First-principles data

V2Ni3Pd [Pmm2] by HSE06 → density of states within about 0.4 eV of the Fermi level 0.574 states/eV per atom, highest zone-centre vibration of the computed cell 285.9 cm⁻¹
AlNi$_2$ [Fd$\bar{3}$m] by r²SCAN → density of states within about 0.2 eV of the Fermi level 1.047 states/eV per atom
W5Mo4 [I4/mmm], -1% biaxial strain in the (100) plane by HSE06 → volume 15 Å³/atom
TaBiBa$_2$O$_6$ [C2/m] by GLLB-SC → computed band gap 4.3 eV; vs measured: TaBiBa2O6 (R-3): band gap = 3.2 eV (film, 40 nm, optical absorption)
MnAuCsTe$_2$ [Cmme], on the lattice of CsAuHgTe2 by PBEsol → lowest optical phonon at the zone centre (negative if imaginary) -26.00 cm⁻¹
Ga$_2$Rh$_2$Ge [P$\bar{3}$m1] by LDA → density of states within about 0.2 eV of the Fermi level 0.549 states/eV per atom
TiSiO$_4$ [I4$_1$/a] by r²SCAN → density 4.373 g/cm³, mean distance to the nearest neighbour 1.706 Å, lattice constant a 4.560 Å, lattice constant c 10.22 Å, mean distance from the Ti site to its 8 nearest neighbours 2.102 Å
InPO4 [Cmmm] by PBEsol → transverse speed of sound in a polycrystal 4.001 km/s, elastic Debye temperature 618.5 K